At the DFT-HSE06 level, cubic TiFeTe in No. 216 shows a calculated largest spacing between adjacent energy levels near the Fermi level of 1.996 eV and a calculated energy of the lowest unoccupied state relative to the highest occupied state of 1.996 eV. At the DFT-HSE06 level, substitutional Al on the Ge site (site 1 of 2) in tetragonal LaGe2TaO8 in No. 82 (1 of 4 replaced) shows a calculated largest spacing between adjacent energy levels near the Fermi level of 3.810 eV, a calculated energy of the lowest unoccupied state relative to the highest occupied state of 0.269 eV, a total magnetization of the cell of 1 Bohr magnetons and a highest spin magnetic moment among all atomic sites of 0.295 Bohr magnetons. According to DFT-HSE06, a neutral Ta self-interstitial in monoclinic RbTaP2O8 in No. 12 (supercell of 36 atoms) has a calculated largest spacing between adjacent energy levels near the Fermi level of 2.277 eV, a calculated energy of the lowest unoccupied state relative to the highest occupied state of 1.325 eV, a total magnetization of the cell of 1 Bohr magnetons and a highest spin magnetic moment among all atomic sites of 0.475 Bohr magnetons. According to RS-DDH, substitutional Hf on the Ta site in monoclinic InTaO4 in No. 12 (1 of 6 replaced) (remark: doubtful) has a calculated largest spacing between adjacent energy levels near the Fermi level of 3.036 eV. At the DD-r2SCANH level, a neutral Pb antisite on the Sr site in tetragonal Sr4PbO5 in No. 79 (supercell of 30 atoms) shows a calculated largest spacing between adjacent energy levels near the Fermi level of 4.432 eV and a calculated energy of the lowest unoccupied state relative to the highest occupied state of 4.432 eV. According to DFT-r2SCAN, a neutral Al vacancy (site 3 of 4) in Al4PAs3 in Pm (32-atom cell) has a calculated largest spacing between adjacent energy levels near the Fermi level of 1.454 eV and a calculated energy of the lowest unoccupied state relative to the highest occupied state of 0.117 eV. According to DFT (LDA), willemite (Zn2SiO4) has a calculated largest spacing between adjacent energy levels near the Fermi level of 2.844 eV and a calculated energy of the lowest unoccupied state relative to the highest occupied state of 2.844 eV. Experimentally, it has a band gap of 5.4 eV (willemite). According to DFT-r2SCAN, a neutral vacancy on the O sublattice (site 3 of 3) in β-Ni2P2O7 (supercell of 33 atoms) (remark: not the ground state) has a calculated largest spacing between adjacent energy levels near the Fermi level of 1.834 eV and a calculated energy of the lowest unoccupied state relative to the highest occupied state of 1.834 eV. According to M05, substitutional Mo on the W site (site 1 of 2) in rhombohedral Sr3WO6 in No. 148 (1 of 4 replaced) has a calculated largest spacing between adjacent energy levels near the Fermi level of 5.118 eV and a calculated energy of the lowest unoccupied state relative to the highest occupied state of 5.118 eV. At the DFT-r2SCAN level, a neutral vacancy on the Ba sublattice in cubic BaGd2O4 in No. 227 (supercell of 28 atoms) shows a calculated largest spacing between adjacent energy levels near the Fermi level of 3.245 eV and a calculated energy of the lowest unoccupied state relative to the highest occupied state of 0.176 eV. According to N12, a neutral F interstitial in tetragonal RbPb2Br5 in No. 140 (supercell of 32 atoms) has a calculated largest spacing between adjacent energy levels near the Fermi level of 2.956 eV and a calculated energy of the lowest unoccupied state relative to the highest occupied state of 0.000 eV. Experimentally, undoped RbPb2Br5 (I4/mcm) has an optical gap of 3.42 eV (polarized optical absorption edge). At the DFT (LDA) level, O substituting for N (6-fold site) in Mg5ZnN4 in Pmmn (1 in 16) shows a calculated largest spacing between adjacent energy levels near the Fermi level of 0.580 eV and a calculated energy of the lowest unoccupied state relative to the highest occupied state of 0.000 eV. According to HSE06+D3(BJ), skippenite (Bi2Se2Te) in No. 166 has a calculated largest spacing between adjacent energy levels near the Fermi level of 1.110 eV and a calculated energy of the lowest unoccupied state relative to the highest occupied state of 1.110 eV. In experiments on Bi2Se2Te (alloy, R-3m), the band gap is 0.25 eV (ARPES at 10-80 K). According to DFT-HSE06, substitutional Ga on the Cd site in chalcopyrite CdSiAs2 (1 of 10 replaced) has a calculated largest spacing between adjacent energy levels near the Fermi level of 1.159 eV and a calculated energy of the lowest unoccupied state relative to the highest occupied state of 0.000 eV. As measured, undoped CdSiAs2 (chalcopyrite, I-42d) has a band gap of 1.55 eV. At the DD-r2SCANH level, tetragonal YVO4 in No. 141 shows a calculated largest spacing between adjacent energy levels near the Fermi level of 5.572 eV and a calculated energy of the lowest unoccupied state relative to the highest occupied state of 5.572 eV. As measured, it has an optical gap of 4.0 eV (approximate absorption edge). At the optB88-vdW level, a neutral Sb self-interstitial in trigonal KCdSbCl6 in No. 149 (supercell of 27 atoms) (remark: doubtful) shows a calculated largest spacing between adjacent energy levels near the Fermi level of 1.634 eV.